Simulation summary

DFT-PBEsol run on Cu₂MgS₄Sn (space group #82), -0.75% [001] uniaxial strain finished: a-axis length = 5.447 Å, cell length c = 10.94 Å, crystallographic density Dx = 4.078 g/cc, mean nearest-neighbour (NN) spacing = 2.323 Å, minimum distance from Sn to its nearest neighbors = 2.441 Å, longest center-to-vertex distance in the Sn coordination polyhedron = 2.441 Å
DFT-PBE run on Cd2SSe (space group R3m), R3m order with 38% unlike pairs finished: E_form = -0.6 eV/atom
DFT (LDA) run on Ba₂MoS₆Ti (space group #164) (remark: doubtful) finished: maximum site-projected spin moment = 0.000 μ_B
MACE-MPA-0+D3(BJ) (machine-learned potential) run on BaHfMgO₆Ti (space group #216) finished: V/N = 13 A^3/atom
DFT-PBE run on alpha-quartz SiO2 (space group P3121), +0.75% biaxial strain in the (0001) plane (remark: doubtful) finished: hole conductivity effective mass (directional harmonic mean) = 3.495 mₑ
DFT-PBEsol run on N₂NbTa (space group #8), +2.4% strain along [001], no Poisson relaxation finished: theoretical Eg = 0.0 eV
DFT-PBEsol run on Ge2SSe (space group R-3m) finished: GH = 50.97 GPa, VRH-averaged elastic modulus E = 122.6 GPa, C11 = 132.7 GPa, C12 = 28.10 GPa, C13 = 45.90 GPa, C33 = 113.2 GPa
DFT-PBE run on lithium bismuthate (space group #148) finished: frequency of the lowest Γ-point optical mode (negative values denote imaginary frequencies) = 82.41 cm⁻¹
PBE+D3(BJ) run on defect stannite zinc thiogallate finished: E − E(I-4) = 5.62 meV/atom
DFT-PBEsol run on AgAu₄Sb (space group #187) finished: theoretical Eg = 0.0 eV
MACE-MPA-0 (machine-learned potential) run on orthorhombic barium titanate, ε_biax = +1% in the (001) plane finished: energy difference ΔE with respect to the unstrained lattice = 2.485 meV/atom, mean in-plane normal stress in the tension-positive convention = 2.878 GPa
optB88-vdW run on ZrTiCl6 (space group P-31m) finished: V/N = 25 A^3/atom
WC run on TlBiS2 (space group R-3m), +0.75% biaxial strain in the (0001) plane finished: energy difference ΔE with respect to the unstrained lattice = 0.631 meV/atom, mean in-plane normal stress in the tension-positive convention = 0.550 GPa
GW (G0W0 from PBE) run on MgO₂Zn (space group #156) finished: theoretical Eg = 3.4 eV; vs lab value: MgO2Zn (alloy, P63mc): band gap 4.5 eV (film)
PBE+D3 run on BrCu₂N (space group #5) finished: V/N = 18 A^3/atom
DFT (LDA) run on MoN₂Ti (space group #25) (remark: doubtful) finished: DOS near EF (about ±0.2 eV) = 0.084 states/eV per atom
r²SCAN+rVV10 run on F₄SrZn (space group #36) finished: V/N = 13 A^3/atom; vs lab value: F4SrZn (I41/a): volume 14.42 Å³/atom (diffraction)
DFT (LDA) run on GeSi5 (space group I-4m2) finished: E_form = 0.0 eV/atom
PBE0@PBE run on H₂Mg₂O₅Si (space group #44) finished: theoretical Eg = 6.9 eV
DFT-PBEsol run on AlGa₂P₄Y (space group #8), 1.5 GPa finished: theoretical min. direct gap = 1.165 eV
DFT-PBE run on GaInS₂, two-dimensional (2D) nanosheet (remark: doubtful) finished: ionization potential = 6.1 eV
DFT-PBEsol run on Co2Pd2SiGe (space group P3m1), -1.5% uniaxial strain along [0001] finished: DOS near EF (about ±0.2 eV) = 0.669 states/eV per atom, energy difference ΔE with respect to the unstrained lattice = 0.939 meV/atom, uniaxial stress (tension positive) = -1.437 GPa
DFT-PBEsol run on TiNiCd (space group P-62m) finished: E_form = -0.1 eV/atom
DFT-PBEsol run on Hf₃Sb₂W₃ (space group #155), in the Ti₃W₃Sb₂ lattice finished: mean nearest-neighbour (NN) spacing = 2.614 Å, average nearest-neighbor distance at the 14-coordinate Hf site = 2.956 Å